ordered CdS0.875Se0.125 (space group P3m1)
functional: PBEsol
ΔHf: -0.6 eV atom⁻¹

ordered MgSe0.25Te0.75 (space group Cm), +3% (001) biaxial strain
functional: PBEsol
total energy per atom referenced to zero strain: 7.061 meV/atom
average of the two in-plane principal stresses (tension taken as positive): 1.189 GPa

ordered AlAs0.5P0.5 (space group P-4m2)
functional: B3LYP
calculated electronic band gap: 2.6 eV

RuSi2 (space group P6/mmm)
functional: PET-OMat-S (machine-learned potential)
ΔHf: 0.3 eV atom⁻¹
measured: RuSi2 (phase not stated): formation enthalpy = -16 kcal/mol (298 K)

TiZrBa2O6 (space group P4mm)
functional: HSE06
calculated electronic band gap: 3.9 eV
measured: TiZrBa2O6 (alloy, Pm-3m): band gap = 3.3 eV (diffuse reflectance)

Ti2SnO6 (space group C2), +2% biaxial strain in the (001) plane, other dimensions held
functional: PBE0
calculated electronic band gap: 6.1 eV

Bi2MnTe4, two-dimensional structure
functional: PBE+U
largest on-site spin moment: 4.498 μ_B

Sb2OS2, two-dimensional structure, uniaxially strained in-plane by +1.2%, normal to a shortest lattice vector
functional: PBEsol+D3
EA: 3.5 eV

Ti2W2Si3Ge (space group Pmm2)
functional: PBEsol
lattice constant a: 3.040 Å
lattice parameter b: 8.040 Å
lattice constant c: 4.782 Å
crystallographic density Dx: 8.811 g cm⁻³
avg. NN distance rNN: 2.602 Å
distance from titanium to the closest atom in its first coordination shell: 2.603 Å

NiRhFe2 (space group P4/mmm)
functional: PBE
lattice constant a: 3.020 Å
lattice constant c: 11.01 Å
crystallographic density Dx: 9.040 g cm⁻³
avg. NN distance rNN: 2.523 Å
distance from iron to the closest atom in its first coordination shell: 2.470 Å
first-shell Fe bond distance (max.): 2.609 Å

3R-WS2 (space group R3m)
functional: PBE0@PBE
calculated electronic band gap: 2.1 eV
measured: optical gap = 2.07 eV (3R)

ordered AlAs0.5Sb0.5 (space group R3m), +0.8% (10-10) biaxial strain
functional: revPBE+D3(BJ)
total energy per atom referenced to zero strain: 1.316 meV/atom
average of the two in-plane principal stresses (tension taken as positive): 1.034 GPa